Calculated properties

compound & space group & system & functional & remark & result & measured \\
\hline
RuCoSi4 & R-3m & - & GGA-PBEsol & - & formation enthalpy -0.45 eV per atom & - \\
Co5Pd3Si2Ge2 & Pmm2 & pressure: 3 GPa & GGA-PBE & - & V/N 12.4 A^3/atom & - \\
Ga2AlAsSb2 & P3m1 & - & PET-OMat-S (machine-learned potential) & - & V/N 28.0 A^3/atom & - \\
SnSi3 & P3m1 & +3.6% uniaxial strain along [1-100], other dimensions held & GGA-PBEsol & - & strain energy per atom 11.99 meV atom⁻¹; tension-positive uniaxial stress 4.588 GPa & - \\
ordered MgSe0.4Te0.6 & C2/m & - & PET-OMAD-S (machine-learned potential) & - & formation enthalpy -0.98 eV per atom & - \\
scandium orthotantalate & Cmc21 & pressure: 3 GPa & GGA-PBEsol & - & cell length a 3.714 Å; lattice constant b 15.38 Å; unit-cell parameter c 5.155 Å; crystal density 6.539 g/cm³; mean NN distance 1.945 Å; minimum first-shell distance around O 1.839 Å & - \\
wurtzite cadmium(II) telluride & - & - & revPBE & - & V/N 37.1 A^3/atom & CdTe (F-43m): volume = 34.01 Å³/atom (diffraction) \\
InAlO3 & R3m & - & SevenNet-0+D3(BJ) (machine-learned potential) & - & lowest zone-centre optic mode frequency (negative when imaginary) 42.32 1/cm & - \\
ordered In0.5Al0.5Sb & P3m1 & - & GGA-PBEsol & - & calculated bandgap energy 0.41 eV & - \\
TlAlSe2 & I4/mcm & - & DFT-LDA & - & VRH shear modulus G 19.40 GPa; polycrystalline Young's modulus (Hill) 49.96 GPa; C11 58.65 GPa; C12 23.95 GPa; C13 23.16 GPa & - \\
Co3Ag & I4/mmm & no spin & LAK & doubtful: it includes the strain energy of another functional's geometry & ΔE vs. the FM-initialized calculation 1003 meV per Co atom & - \\
RuNi & R-3m & biaxially strained by +0.75% in the (0001) plane & GGA-PBE & - & V/N 12.6 A^3/atom & - \\
Fe3Co3Si2 & R3m & -4.5% biaxial strain in the (0001) plane & PBE+D2 & - & magnetization M 1.30 Bohr magnetons per atom & unstrained Fe1.5Co1.5Si (alloy, Fm-3m): saturation moment per atom = 1.405 μB (1.8 K, SQUID magnetometry) \\
NbTaMo2 & Fm-3m & - & PET-OMat-S (machine-learned potential) & - & bulk modulus B0 217 GPa & - \\
4H-zinc(II) sulfide & P63mc & P63mc starting geometry & LAK & doubtful: it includes the strain energy of another functional's geometry & formation enthalpy -1.10 eV per atom & ZnS (zincblende, F-43m): formation enthalpy = -206 kJ/mol, or -1.068 eV/atom (298.15 K) \\
MnFe3 & P4/mmm & - & GGA-PBE & - & cell length a 4.021 Å; unit-cell parameter c 2.802 Å; crystal density 8.153 g/cm³; mean NN distance 2.451 Å; minimum first-shell distance around Fe 2.451 Å; longest center-to-vertex distance in the Fe coordination polyhedron 2.451 Å & - \\
PbSi2C3 & P63mc & biaxially strained by -1.5% in the (11-20) plane & GGA-PBEsol & doubtful: the gap is so narrow that the bands may be inverted & CBM effective mass 0.50 m_e & - \\
WMo2 & P-3m1 & - & AM05 & - & V/N 15.5 A^3/atom & - \\
Ti5Te4 & I4/m & - & GGA-PBEsol & - & average DOS within approximately ±0.2 eV of the Fermi level 0.728 states/eV per atom & - \\
Hf3TiCN3 & P4mm & - & MS2 & - & average DOS within approximately ±0.2 eV of the Fermi level 0.311 states/eV per atom & - \\
WMoSe3Te & P3m1 & -1.5% uniaxial strain along [1-100] & rev-vdW-DF2 & - & ⟨ε⊥⟩ 0.298 % & - \\
GeSn2N4 & P21/m & +3% uniaxial strain along [001], other dimensions held & r²SCAN & doubtful & mh* (harmonic average over directions) 4.356 m_e & - \\
Ga2NAs & R3m & +2.25% shear strain between [11-20] and [0001] & GGA-PBE & - & average DOS within approximately ±0.2 eV of the Fermi level 0.142 states/eV per atom; strain energy per atom 1.143 meV atom⁻¹; τ 0.935 GPa & - \\
Pb2Si3C3Sn2 & R3m & - & GGA-PBE & - & V/N 19.2 A^3/atom & - \\